DFT results

According to rev-vdW-DF2, a neutral I self-interstitial in FeI3 [P-31m] (24 atoms/cell) has a largest displacement of a host atom of 0.865 angstrom.
At the rVV10 level, SnO [Pnma] shows an a-axis lattice constant of 11.82 angstrom, a b lattice parameter of 3.427 angstrom, a cell parameter along the c axis of 3.909 angstrom, a crystal density of 5.648 g cm⁻³, a mean distance to the closest neighbouring atom of 2.163 angstrom and a mean interlayer d-spacing of 5.912 angstrom. In the lab, SnO (tP4, P4/nmm) shows a density of 6.45 g/cm³.
According to GGA-PBEsol, the (010) surface of PtPd3Ni2Si3 [Amm2] (10.6 Å thick film) has a surface energy γ of 2.13 J/m².
At the HSEsol level, a nanosheet of 1T-Sc2CCl2 (2-layer-thick film) shows an electron affinity χ of 4.80 eV.
According to PET-MAD-S 1.6 (machine-learned potential), the (100) surface of Ta2CN [Imm2] (7.4 Å thick film) has a surface energy γ of 3.29 J/m².
At the GGA-PBE level, Sc5InN6 [C2/m] shows a hole effective mass (harmonic mean over directions) of 0.481 m0.
At the r2SCAN meta-GGA level, Ta3W3C5 [Cm] shows a crystal density of 15.29 g cm⁻³, a mean distance to the closest neighbouring atom of 2.163 angstrom, an a-axis lattice constant of 5.354 angstrom, a b lattice parameter of 9.249 angstrom, a cell parameter along the c axis of 5.378 angstrom and a conventional unit cell angle β of 109.7 degrees.
According to GGA-PBE, the (110) surface of Hf2PtCu [P4/mmm] (9.4 Å thick film) has a surface energy γ of 1.61 J/m².
According to GGA-PBE, a neutral Li interstitial in Si3GeO8 [C2] (24 atoms/cell) has a largest displacement of a host atom of 0.307 angstrom.
According to GGA-PBE, MgO has a theoretical largest energy gap near the Fermi level of 4.747 eV and a theoretical HOMO-LUMO gap of 4.747 eV. Experimentally, MgO (Fm-3m) has a band gap of 7.8 eV (direct).
According to HSE06@PBE, Zr incorporated on the Hf sublattice (next to 5 S and 1 Se) in a sheet of Hf3S4Se2 (1/9 substitution) has an electron affinity χ of 4.61 eV.
At the r2SCAN meta-GGA level, In incorporated on the Ga sublattice in ZnAlGaSe4 [I-4] (1/5 substitution) shows a substitution energy of 0.10 eV.
According to HSE06@PBE, In3GaP4 [Amm2] (+2.25% biaxial strain in the (001) plane) has a theoretical largest energy gap near the Fermi level of 1.081 eV and a theoretical HOMO-LUMO gap of 1.081 eV. As measured, In0.75Ga0.25P (P63mc) has a band gap of 1.6 eV (nanostructure, 10 K, photoluminescence assigned to band-to-band emission).
At the GGA-PBE level, the (100) surface of Ga4AlP5 [Imm2] (5.8 Å thick film) shows an ionisation energy of 5.49 eV.
According to MACE-MPA-0+D3(BJ) (machine-learned potential), Sc2AlInN4 [Pmm2] has a max. Γ phonon freq. (computed cell) of 644.8 cm^-1.
At the GGA-PBEsol level, the (100) surface of PtPdGeSi [Pmn21] (3.6 Å film) shows a D(E) averaged from about 0.2 eV below to about 0.2 eV above E_F of 0.614 states/eV per atom.
At the GGA-PBEsol level, Ga5PAs2Sb2 [R3m] shows a theoretical electronic band gap of 0.00 eV.
According to PBE+D3, the (010) surface of In2GaN2As [Imm2] (7.5 Å thick film) (remark: doubtful: it includes the strain energy of another functional's geometry) has a surface energy γ of 0.98 J/m².
According to GGA-PBEsol, a (11-20) film of InAl2N3 (about 10 Å thick (on the ordered crystal's own axes)) has an electron affinity χ of 4.18 eV.
At the GGA-PBE level, Ta incorporated on the W sublattice in WMoS3Se [P3m1] (1/4 substitution) (remark: doubtful: it includes the strain energy of another functional's geometry) shows a substitution energy of -0.83 eV.
At the GGA-PBEsol level, L10 CoPt [P4/mmm] shows a formation enthalpy of -0.08 eV per atom.
According to r2SCAN meta-GGA, S-phase MgCuAl2 has an average volume per atom of 16.2 Å^3/atom. When it is measured, the volume is 16.55 Å³/atom (diffraction).
At the GGA-PBEsol level, the neutral Si vacancy (site 2 of 3) in SrSi2 [Pnma] (Si-rich environment, 24 atoms per supercell) shows a formation enthalpy of 1.20 eV.
At the GGA-PBE level, the neutral In vacancy (8-fold site) in Ni3In2S2 shandite (28 atoms/cell) shows a D(E) averaged from about 0.4 eV below to about 0.4 eV above E_F of 0.500 states/eV per atom.
According to GFN1-xTB (tight binding), the neutral Si vacancy (site 5 of 6) in GeC3Si6 [Cm] (30 atoms/cell) has a D(E) averaged from about 0.4 eV below to about 0.4 eV above E_F of 0.215 states/eV per atom.
According to HSE06 hybrid DFT, the neutral Sr vacancy in fluorite-type SrCl2 (24 atoms/cell) has a theoretical largest energy gap near the Fermi level of 5.999 eV, a theoretical HOMO-LUMO gap of 0.000 eV, a M_tot per cell of 2 Bohr magnetons and a maximum spin magnetic moment on a single atom of 0.192 Bohr magnetons. In experiments on undoped SrCl2 (Fm-3m), the band gap is 7.5 eV.
According to r2SCAN meta-GGA, LaYAl2O6 [R32] has a theoretical electronic band gap of 5.08 eV.
According to r2SCAN meta-GGA, the (110) surface of TiTaC2 [P4/mmm] (11.0 Å film) has an electron work function of 3.63 eV.
At the PET-OMat-S (machine-learned potential) level, the (11-20) surface of CoPd [R-3m] (8.0 Å film) shows a surface energy γ of 1.68 J/m².
At the GGA-PBEsol level, ScInGa2O6 [R3] shows an a-axis lattice constant of 5.210 angstrom and a cell parameter along the c axis of 13.90 angstrom.
According to SevenNet-l3i5+D3(BJ) (machine-learned potential), Co4SiGe3 [R3] has a G_VRH of 68.55 GPa, a Hill Young's modulus E_H of 184.3 GPa, a max. Γ phonon freq. (computed cell) of 379.5 cm^-1, an excess enthalpy over a mechanical mixture of P213 CoSi and P213 CoGe of 8.686 meV atom⁻¹, a ν_H of 0.344 and a longitudinal sound speed in the polycrystalline material of 5.801 km s⁻¹.
At the SCAN level, the (10-10) surface of wurtzite GaAs [P63mc] (13.7 Å thick film) shows an ionisation energy of 5.06 eV. As measured, GaAs (F-43m) has an ionisation energy of 5.56 eV.